Simulation summary

PBE0 run on tetragonal zirconium oxysulfide(100) surface (space group P4/nmm), 10.7 Å thick film finished: theoretical smallest direct gap = 3.111 eV
GGA-PBE run on NaBiS2 (space group Fdd2), (100) surface, 10.2 Å film finished: theoretical smallest direct gap = 1.090 eV; vs measured: NaBiS2 (alloy, Fm-3m): band gap = 1.4 eV (nanostructure, optical absorption)
HSE06@PBE run on AlGa3As4(010) surface (space group Cm), 6.0 Å thick film finished: theoretical smallest direct gap = 1.494 eV; vs measured: Ga0.75Al0.25As (alloy, F-43m): band gap = 1.81 eV (film, 300 K, direct, reflectivity)
r²SCAN run on zinc-blende cadmium sulphide(110) surface (space group F-43m), 12.4 Å thick film finished: theoretical smallest direct gap = 1.914 eV; vs measured: bulk CdS (zincblende, F-43m): band gap = 2.4 eV (300 K, direct)